Crystal, Symmetry, System, Method, Remark, Result, observed
TaNi6Ga, P4/mmm, "(113) surface, no spin", DFT-r2SCAN, -, E_vac − E_F 4.78 eV, -
Sr-hardystonite (ZnSr2Si2O7), -, -, DFT-r2SCAN, -, net spin moment 0.00 Bohr magnetons per atom, -
orthorhombic HgDyCsTe3, "Cmcm, orthorhombic", -, HSE06+D3, 4f levels left out, calculated E_g (direct) 1.69 eV; calculated band gap with SOC 1.46 eV, -
Cu2HgSiS4, Pmn21, -, an optimally tuned hybrid (PBE-based), -, SR exact-exchange weight from optimal tuning 26.8 %; mean-square spread of the Wannier orbital chosen for optimal tuning 0.64 Å², -
cubic Pb2Cs2Te3, "I2_13, cubic", -, r2SCAN+rVV10, -, crystal density 4.69 g cm⁻³; formation energy with respect to competing phases 128 meV atom⁻¹; atomisation energy per atom 2.89 eV atom⁻¹, -
tetragonal Nb5Sr2O9, "P4/mmm, tetragonal", (001)-oriented surface, r2SCAN+rVV10, -, E_surf 1.36 J/m^2, -
O3-ScNaO2, -, (10-14)-oriented surface, DFT-r2SCAN, -, energy of adsorption of H2O using the density functional chosen for this attempt -0.68 eV, -
tetragonal LiBa4CuO10C2, "I-42m, tetragonal", (001)-oriented surface, DFT-r2SCAN, -, E_surf 0.78 J/m^2, -
triclinic Al7InLuLa7O24, "P1, triclinic", -, DFT-r2SCAN, -, enthalpy of formation -3.47 eV atom⁻¹, -
orthorhombic Pd4GeSb, "Pnma, orthorhombic", -, r2SCAN+rVV10, -, bulk modulus B_0 128 GPa, -
monoclinic V3NaO7, "C2, monoclinic", (001)-oriented surface, DFT-r2SCAN, -, E_surf 0.89 J/m^2, -
gamma-CuI, -, -, DFT-HSE06, -, calculated energy band gap 2.67 eV, band gap = 2.95 eV
KPbIO6, P312, (0001) surface, DFT-r2SCAN, -, E_surf 0.31 J/m^2, -
Be2SeS, P-4m2, (100) surface, DFT-r2SCAN, -, E_surf 0.61 J/m^2, -
rhombohedral MnGe2Te4, "R-3m, rhombohedral", -, r2SCAN+U+rVV10, -, net spin moment 0.00 Bohr magnetons per atom, -
CsTmZnSe3, Cmcm, -, "the study of doping limits (r2SCAN+rVV10, against HSE06's band edges)", -, "n-type doping limit below the conduction band minimum 0.61 eV; E_pin(p-type) − E_VBM -0.33 eV; max(n-type doping limit below CBM, p-type doping limit above VBM) 0.61 eV", -